DFT results

compound	symmetry	case	method	remark	result	experimental value
YAu₅S₄	No. 2	-	OFR2	-	computed VBM–CBM gap 0.57 eV	-
Pd₂Si₅GeP₄	No. 1	-1.5% uniaxial deformation along [010]	HSE06	-	a 4.882 Å; b 5.461 Å; c-axis lattice parameter 8.122 Å; D_calc 4.445 g/cc; average nearest-neighbour interatomic distance 2.289 Å; min. Si–1NN distance 2.230 Å	-
LiNCO	Cmcm	-	MACE-MPA-0+D3(BJ) (machine-learned potential)	doubtful: it relaxed to a cell whose proportions differ from the given one's by over 8%	cell volume per atom 11.9 Å3/atom	-
CaBaN₄	No. 5	+1.5% shear, axes [001] and [010]	PET-MAD-S 1.6 (machine-learned potential)	-	strain energy per atom 0.422 meV atom⁻¹; shearing stress 0.526 GPa	-
Pt5Ag3	Amm2	-	HSE06	doubtful: it includes the strain energy of another functional's geometry	E_form -0.04 eV/atom	-
Li₃AsSSe₃	No. 9	-	mBEEF	-	electronic density of states near the Fermi level (within about 0.4 eV) 0.360 states/eV per atom	-
hexagonal ZnTe	No. 186	-2% uniaxial deformation along [112̄0]	Stillinger-Weber (force field)	-	cell volume per atom 28.2 Å3/atom	unstrained ZnTe (P63mc): volume 27.59 Å³/atom (diffraction)
Hg₃CdS₄	No. 215	-	HISS	-	effective mass of electrons 0.11 m₀	-
MgMn4S4Te	I-4m2	-	TASK	-	net spin moment 2.00 μ_B/atom	-
Cr₄TiHf	No. 51	-3% uniaxial deformation along [100]	r2SCAN	-	distance from Hf to its farthest first-shell neighbor 3.028 Å; average transverse strain 1.056 %	-
ZrNi2Cd3	P6/mmm	on the lattice of ZrNi2Zn3	r2SCAN	-	electronic density of states near the Fermi level (within about 0.2 eV) 0.622 states/eV per atom; highest spin moment of any atom 0.000 Bohr magnetons	-
AlFeCo₂	No. 225	biaxially strained by +0.8% in the (110) plane	r2SCAN	-	net spin moment 1.26 μ_B/atom	unstrained AlFeCo2 (L2_1 Heusler, partly disordered, Fm-3m): saturation moment per atom 1.323 μB (SQUID magnetometry)
La2NiSnO6	P4/mmm	-	HSE03	doubtful	highest spin moment of any atom 1.704 Bohr magnetons	-
FePtNi14	Amm2	-	HISS	-	electronic density of states near the Fermi level (within about 0.4 eV) 0.223 states/eV per atom; spin polarisation near the Fermi level -6.81 %; highest spin moment of any atom 3.373 Bohr magnetons	-
SrLaPd2As2	Imm2	-	r2SCAN	-	cell volume per atom 23.0 Å3/atom	-
YFeCd5	P4/mmm	-0.8% biaxial strain in the (110) plane	HSE12	not the ground state	computed VBM–CBM gap 0.00 eV	-
Fe6GaTl	P4/mmm	-0.75% biaxial strain in the (001) plane	PBEsol	-	electronic density of states near the Fermi level (within about 0.2 eV) 0.460 states/eV per atom; spin polarisation near the Fermi level -43.37 %; highest spin moment of any atom 2.394 Bohr magnetons; magnetocrystalline anisotropy K per atom (K > 0 for an easy axis) 0.077 meV atom⁻¹; K_u 0.985 MJ/m³; μ_orb of the most magnetic element 0.063 Bohr magnetons	-
ScHSSe	No. 36	-	AK13	-	computed lowest direct bandgap 2.302 eV	-
RhSi₂	No. 225	-	HSE06	-	electronic density of states near the Fermi level (within about 0.2 eV) 0.283 states/eV per atom; mean carrier speed at the Fermi energy 10.09 10⁵ m/s	-
Ir₂MnGa	No. 123	120° spiral magnetic order	PBEsol	-	electronic density of states near the Fermi level (within about 0.4 eV) 0.500 states/eV per atom; highest spin moment of any atom 3.400 Bohr magnetons; energy difference ΔE with respect to the FM-initialised solution 22.83 meV per Mn atom	-
NiPt₂Zr	No. 139	-	PBEsol	-	E_form -0.85 eV/atom	-
BiTh	No. 74	-	PBEsol	-	electronic density of states near the Fermi level (within about 0.4 eV) 1.009 states/eV per atom; Γ-point frequency of the computational cell's topmost phonon branch 131.6 1/cm; ΔE relative to the R3̄m configuration -83.13 meV atom⁻¹	-
Ta₃SBr₇	No. 8	-	HSE12	-	computed lowest direct bandgap 1.894 eV; optical transition energy (median) 6.927 eV	-
SnCuNi₂	No. 225	biaxially strained by -3% in the (111) plane	LDA	-	computed VBM–CBM gap 0.00 eV	-